Within GGA-PBE, NaZn4As3 (R-3m) is found to have an average volume per atom of 21.0 Å³/atom. Experiment gives it a volume of 20.61 Å³/atom (200 K, diffraction).
Within r²SCAN, Li2TiN2 (P42/nmc) is found to have an average volume per atom of 10.1 Å³/atom.
Ba2SrF6 (P-62m) was studied in r²SCAN, where its average volume per atom equals 16.5 Å³/atom.
Within r²SCAN, K2PdTeO5 (Cmcm) is found to have an average volume per atom of 14.6 Å³/atom.
OsBe2B2 (Imm2) was studied in GGA-PBE, where its average volume per atom equals 8.4 Å³/atom.
Within GGA-PBE, Rb2LiVO4 (Cmc21) is found to have an average volume per atom of 17.7 Å³/atom. Measurements on it find a volume of 17.05 Å³/atom (diffraction).
InSeI (indium selenoiodide) (R3m) was studied in r2SCAN+rVV10, where its average volume per atom equals 34.1 Å³/atom. In experiments on InSeI (I41/a), the volume is 36.45 Å³/atom (diffraction).
RbScSe2 (P63/mmc) was studied in r2SCAN+rVV10, where its average volume per atom equals 27.1 Å³/atom.
Within GGA-PBE, LiCu2Al (Fm-3m) is found to have an average volume per atom of 12.8 Å³/atom.
Within r2SCAN+rVV10, TlCo2SbO6 (C2/m) is found to have an average volume per atom of 14.5 Å³/atom.
LuAgTe2 (P-421m) was studied in r2SCAN+rVV10, where its average volume per atom equals 28.1 Å³/atom.
SrCu3O4 (Cmmm) was studied in r2SCAN+rVV10, where its average volume per atom equals 13.0 Å³/atom.
Cs2Hg3S4 (Ibam) was studied in r2SCAN+rVV10, where its average volume per atom equals 29.0 Å³/atom. Experiment gives it a volume of 29.19 Å³/atom (293 K, diffraction).
Within r2SCAN+U+rVV10, Cs2Fe2OCl6 (P-1) is found to have an average volume per atom of 30.8 Å³/atom.
Within r2SCAN+rVV10, (Se6S2)(SeCl2)2 (P1) is found to have an average volume per atom of 27.6 Å³/atom.
Within GGA-PBE, TbCoGa (Pnma) (NSP calculation) is found to have an average volume per atom of 17.9 Å³/atom.
Within r2SCAN+rVV10, KCaBr3 (potassium calcium bromide) (Cmcm) is found to have an average volume per atom of 31.4 Å³/atom.
Within r²SCAN, TaVRe (I4mm) is found to have an average volume per atom of 15.2 Å³/atom.
Within r2SCAN+U, SrCoCl4 (I41/a) is found to have an average volume per atom of 25.5 Å³/atom.
Within r²SCAN, Co7Ni3Ga4 (R3) is found to have an average volume per atom of 11.3 Å³/atom.
Within GGA-PBE, CsMn4F12 (R3) is found to have an average volume per atom of 17.7 Å³/atom.
Within r2SCAN+rVV10, C2NS2Cl3 (P21/m) is found to have an average volume per atom of 20.8 Å³/atom. As measured, C2NS2Cl3 (P212121) has a volume of 20.88 Å³/atom (173 K, diffraction).
Within r²SCAN, Ba2HgCdO4 (P4/mmm) is found to have an average volume per atom of 20.7 Å³/atom.
AgAuBr4 (I4/mcm) was studied in rev-vdW-DF2, where its average volume per atom equals 27.3 Å³/atom.
Within r²SCAN, Mg3NiCuSb3 (P3m1) is found to have an average volume per atom of 20.8 Å³/atom.
Within r2SCAN+U, Rb2Sr2Co2O7 (P-31m) is found to have an average volume per atom of 16.6 Å³/atom.
Hg2IBr3 (P21) was studied in r2SCAN+rVV10, where its average volume per atom equals 33.5 Å³/atom.
Within r²SCAN, HfTaCo (F-43m) is found to have an average volume per atom of 18.2 Å³/atom.
Within r2SCAN+U, AgCoF3 (Pnma) is found to have an average volume per atom of 12.6 Å³/atom.
Cs2SiSe4 (C2/m) was studied in GGA-PBE, where its average volume per atom equals 38.4 Å³/atom. Experiment gives Cs2SiSe4 (C2/m) a volume of 35.12 Å³/atom (298 K, diffraction).
Within GGA-PBE, AgNiF3 (P63/mmc) is found to have an average volume per atom of 13.9 Å³/atom.
SrRh2H7 (I4/mmm) (NSP calculation) was studied in r²SCAN, where its average volume per atom equals 10.1 Å³/atom.